According to GGA-PBEsol, tetragonal RhCo$_{4}$Ga$_{5}$ [P4/mmm, #123] (+0.5% [001] uniaxial strain) has a volume of 12 Å³/atom. According to PET-OMat-S (machine-learned potential), tetragonal Ti$_{4}$CrFe$_{3}$ [P4/mmm, #123] (remark: without LO-TO splitting) has a top optical phonon of 364 cm-1. At the EAM (force field) level, triclinic Co$_{2}$Cu$_{2}$Ni [P$\bar{1}$, #2] (P$\bar{1}$ chemical order, 50% hetero-pairs) shows an energy relative to the C2/m order of -3.088 meV/atom. At the HSE06 level, monoclinic MoZrSe$_{3}$Te [Pm, #6] (remark: doubtful: it includes the strain energy of another functional's geometry) shows an energy of formation of -0.8 eV/atom. According to r²SCAN, orthorhombic Ru$_{4}$Ni$_{2}$Pd$_{3}$ [Immm, #71] has an energy of formation of 0.2 eV/atom. At the GGA-PBEsol level, tetragonal PtFe$_{6}$Ni$_{7}$ [P4/mmm, #123] (external pressure of 3 GPa) shows a net moment of 1.4 μB/atom. At the MACE-MPA-0 (machine-learned potential) level, BaSP2O8 [C2/m] shows a volume of 14 Å³/atom. According to r²SCAN, tetragonal TaSiC$_{2}$ [P$\bar{4}$m2, #115] (in the TiSiC$_{2}$ lattice) has a computed band gap of 0.0 eV. According to r²SCAN, double perovskite Ca$_{2}$LaNbO$_{6}$ has a volume of 14 Å³/atom. At the GGA-PBEsol level, orthorhombic CoB (cobalt monoboride) [Pnma, #62] ((100) plane strained biaxially by -0.75%) shows a volume of 7 Å³/atom. As measured, unstrained CoB (Pnma) has a volume of 7.86 Å³/atom (diffraction). At the HSE06 level, orthorhombic Rb$_{2}$NaFeBr$_{6}$ [Immm, #71] (uud spin arrangement) shows a largest spin moment on one atom of 4.012 μB and an energy relative to the parallel start of -8.867 meV per Fe atom. According to GGA-PBEsol, tetragonal Ac$_{2}$CrAlO$_{6}$ [P4/mmm, #123] (remark: not the ground state) has a mean electron mass of 0.68 m_e. According to GGA-PBEsol, orthorhombic CaGa [Pnma, #62] has an energy of formation of -0.5 eV/atom. At the r²SCANh level, Ag2AlGaTe4 [Pc] shows a computed smallest direct gap of 1.558 eV. At the HSE06 level, RbBr [R3m] shows a density of 3.234 g/cm³, a mean distance to the nearest neighbour of 3.479 Å, a lattice constant a of 4.817 Å, a lattice constant c of 25.35 Å and a mean distance from the Br site to its 6 nearest neighbours of 3.493 Å. Measurements on RbBr (face-centred cubic, Fm-3m) find a density of 3.35 g/cm³. According to GGA-PBEsol, tetragonal SrPdZnAsSb [P4/nmm, #129] has a lowest optical phonon at the zone centre (negative if imaginary) of -35.97 cm⁻¹. According to PBEsol+DMFT, IrCoAl2 [P4/mmm] (+2% biaxial strain in the (001) plane) has a largest lasting moment of a d shell in the paramagnet of 0.253 μB, a largest instantaneous moment of a d shell of 1.356 μB and a mass enhancement of the quasiparticles of 1.501. At the SevenNet-l3i5 (machine-learned potential) level, Tl3SbF6 [R3] shows a lowest optical phonon at the zone centre (negative if imaginary) of 36.05 cm⁻¹. At the LDA level, LuSeCl [Pmmn] shows a computed band gap of 1.8 eV. At the GGA-PBEsol level, FeIr2Zn [R-3m] (spins parallel) shows a lattice constant a of 2.701 Å, a lattice constant c of 25.20 Å, a density of 15.82 g/cm³ and a mean distance to the nearest neighbour of 2.589 Å. According to GW (G0W0 from HSE06), Rb2PtC6N6 [P-31m] (on the lattice of K2PtC6N6) has a computed smallest direct gap of 9.787 eV. At the PET-MAD-S 1.6 (machine-learned potential) level, rhombohedral Al$_{5}$P$_{2}$AsSb$_{2}$ [R3m, #160] (R3m chemical order, 14% hetero-pairs) shows a volume of 24 Å³/atom. According to PET-MAD-S 1.6 (machine-learned potential), Pb4GeS5 [I4] (remark: without LO-TO splitting) has a top optical phonon of 248 cm-1. According to HSE06+D3(BJ), triclinic C$_{12}$H$_{12}$Cl$_{4}$N$_{2}$Ni [P$\bar{1}$, #2] (in the C$_{12}$H$_{12}$Cl$_{4}$N$_{2}$Pd lattice) (remark: doubtful) has a hole mass (harmonic mean over directions) of 3.345 m_e.